Computed values

GaCdZnNO2 in P21
functional: M06
theoretical band gap: 2.47 eV

PdCsO6I in P312, point defect Cs_i×, supercell size: 27 atoms
functional: DFT (PBEsol)
net spin moment of the cell: 0.988 μB
largest spin moment on one atom: 0.206 μB

Ga3ZnIr4Ca2 in P-4m2, point defect H_i×, relative to the pure elements, supercell of 40 atoms
functional: DFT (PBEsol)
defect formation energy: -0.30 eV

In9GaPb2 in Pmmm
functional: PET-OMAD-S (machine-learned potential)
remark: doubtful: it relaxed to a cell whose proportions differ from the given one's by over 8%
shear modulus (Hill average): 5.19 GPa
Young's modulus (Hill average): 14.93 GPa
highest zone-centre vibration of the computed cell: 109.5 cm⁻¹
Poisson's ratio (Hill average): 0.440
longitudinal speed of sound in a polycrystal: 2.445 km/s
transverse speed of sound in a polycrystal: 0.800 km/s

Bi2Hg(10-10) surface in P-3m1, film 7.8 angstroms in thickness
functional: HISS+SOC
remark: doubtful: it includes the strain energy of another functional's geometry
surface energy: 0.26 J/m²

Sr2Ca2SbBiO in I4mm
functional: DFT-LDA
remark: doubtful: it includes the strain energy of another functional's geometry
energy of formation: -1.78 eV per atom

MnCaCsCl6 in C2
functional: DFT (PBEsol)
bulk modulus: 14 GPa

TiNi in P21/m
functional: r2SCAN meta-GGA
volume: 13.5 Å³ per atom
experimental value: volume = 13.70 Å³/atom (diffraction)

Al2CoSi2(010) surface in C2/m, film 5.5 angstroms in thickness
functional: r2SCAN meta-GGA
density of states within about 0.2 eV of the Fermi level: 0.378 states/eV per atom

CuYP(11-20) surface in P-6m2, film 11.7 angstroms in thickness
functional: WC
remark: doubtful
density of states within about 0.2 eV of the Fermi level: 0.617 states/eV per atom

RuZr2Ge2 in P4/mbm, point defect H_i×, relative to the pure elements, supercell of 30 atoms
functional: r2SCAN-L
remark: doubtful: it includes the strain energy of another functional's geometry
defect formation energy: -0.66 eV

AlGaPAs in Pmm2, point defect Cd_Al, 1 of 8 replaced
functional: DFT (PBEsol)
remark: doubtful
substitution energy: 1.62 eV

Cu2ZnSiS2Se2 in C2
functional: DFT (PBEsol)
energy of formation: -0.48 eV per atom

In4Sc4Te3Se5 in Cm
functional: r2SCAN meta-GGA
hole mass (harmonic mean over directions): 0.511 m_e

Al6RuSi2 in P31m, point defect V_Si×, relative to the pure elements, supercell of 27 atoms
functional: DFT (PBEsol)
defect formation energy: 1.51 eV

MgHfIr2 in Fm-3m, (110) surface, 4.5 Å film
functional: r2SCAN meta-GGA
theoretical band gap: 0.00 eV

PdCo4Ti5 in P4/mmm, point defect Zn_Co (13-fold site), 1 of 16 replaced
functional: BEEF-vdW
density of states within about 0.4 eV of the Fermi level: 1.085 states/eV per atom
spin polarisation near the Fermi level: 19.63 %
largest spin moment on one atom: 0.985 μB

Hg4Mg2SeS5 in P1
functional: PET-MAD-S 1.6 (machine-learned potential)
volume: 25.5 Å³ per atom

BaSrAl4O8 in P1
functional: GAM
static permittivity: 13.0

Cu2Zn2MnZr in Imm2
functional: r2SCAN meta-GGA
net moment: 0.50 μB per atom

B3AlNP3 in Amm2
functional: GW (G0W0 from HSE06)
theoretical band gap: 1.57 eV

CoIrTi6(100) surface in I4/mmm, film 10.6 angstroms in thickness
functional: DFT (PBEsol)
surface energy: 2.01 J/m²

Al2In3Sb5(100) surface in I-4m2, film 4.5 angstroms in thickness
functional: r2SCAN+D3(BJ)
electron affinity: 3.69 eV

Al4Ca(100) surface in I4/mmm, film 4.3 angstroms in thickness
functional: MACE-MPA-0 (machine-learned potential)
surface energy: 0.85 J/m²

Al4P3As in Pmm2, point defect V_Al× (next to 4 P), relative to the pure elements, supercell of 32 atoms
functional: r2SCAN meta-GGA
defect formation energy: 5.45 eV

Hf2Rh in Fd-3m
functional: DFT-LDA
remark: doubtful: it includes the strain energy of another functional's geometry
energy of formation: -0.57 eV per atom
experimental value: formation enthalpy = -201 kJ/mol (give or take 0.016)

SnZrS4(110) surface in Imma, film 7.7 angstroms in thickness
functional: optB88-vdW
surface energy: 0.55 J/m²

zinc monoxide
functional: TASK
median energy of the optical transitions: 10.82 eV

Zr4SnSe10, Sc substituting for Zr (site 1 of 2) in a sheet, 6.25% Sc
functional: DFT (PBEsol)
density of states within about 0.4 eV of the Fermi level: 0.140 states/eV per atom

HfIn2Cl2Br4(001) surface in C2/m, film 11.9 angstroms in thickness
functional: r2SCAN meta-GGA
electron affinity: 3.60 eV

In2PBi in I-42d, point defect As_Bi, 1 of 8 replaced
functional: sX-LDA
remark: doubtful: the k-points may have missed a band edge, or a crossing of bands
theoretical gap between filled and empty levels: 0.068 eV

AuNb8 in I4/mmm
functional: DFT (PBEsol)
density of states within about 0.2 eV of the Fermi level: 0.858 states/eV per atom